Computed values

1. Ca₃AsPO₈ [No. 160]: DFT-PBEsol formation energy -2.65 eV/atom
2. SnSi₇ [No. 8], [100] axis strained uniaxially by +3%: DFT-r2SCAN volume 22.1 Å³/atom
3. indium phosphide: DFT-r2SCAN hole mass (harmonic mean over directions) 0.166 m_e, melting point 1340 K; vs experiment: hole mass = 0.4 m_e (averaged), melting point = 1340 K (drop calorimetry)
4. Ta2WC3 [I4/mmm]: PET-OMat-S (machine-learned potential) bulk modulus 325 GPa
5. wurtzite cadmium telluride [No. 186], starting from the wurtzite structure: DFT (LDA) bulk modulus 46 GPa; vs experiment: CdTe (zincblende, F-43m): bulk modulus = 42 GPa
6. NaNCO [R3m], +2.4% uniaxial strain along [0001], other dimensions held: PET-OMat-S (machine-learned potential) energy relative to the unstrained cell 2.338 meV/atom, uniaxial stress, positive in tension 2.033 GPa
7. SnSi₃C₂Ge₂ [No. 25]: MACE-MPA-0 (machine-learned potential) (remark: doubtful: it relaxed to a cell whose proportions differ from the given one's by over 8%) formation energy 0.24 eV/atom
8. Sr₂Pd₅Cd₅ [No. 187], +2.4% isotropic strain within the (0001) plane: DFT-PBE (remark: doubtful) energy relative to the unstrained cell 7.437 meV/atom
9. CuCoPtNi [Pmmm]: PET-OMat-S (machine-learned potential) volume 12.4 Å³/atom
10. HfN [P63/mmc], -2% biaxial strain in the (0001) plane: DFT-PBE (remark: doubtful) mean Fermi velocity 5.173 10⁵ m/s
11. CaMnO₂ [No. 12]: PBE+U largest spin moment on one atom 4.313 μB
12. NiFe [No. 166]: DFT-r2SCAN (remark: doubtful: it includes the strain energy of another functional's geometry) formation energy 0.00 eV/atom
13. rutile vanadium dioxide, +2.4% (001) biaxial strain, out-of-plane dimension fixed: SevenNet-0 (machine-learned potential) energy relative to the unstrained cell 10.21 meV/atom, mean in-plane stress, positive in tension 5.527 GPa
14. HfZr2N3 [C2/m], -1% uniaxial strain along [001]: DFT-r2SCAN volume 11.8 Å³/atom
15. CdGeO₂ [No. 99], 1 GPa: optB88-vdW theoretical smallest direct gap 1.387 eV
16. dinickel germanide [No. 194]: DFT-PBE density 8.799 g/cm³, mean distance to the nearest neighbour 2.401 Å, lattice constant a 4.030 Å, lattice constant c 5.099 Å, mean distance from the Ni site to its first shell of neighbours 2.583 Å; vs experiment: a = 3.95, c = 5.04 Å (NiAs type, composition may deviate from nominal)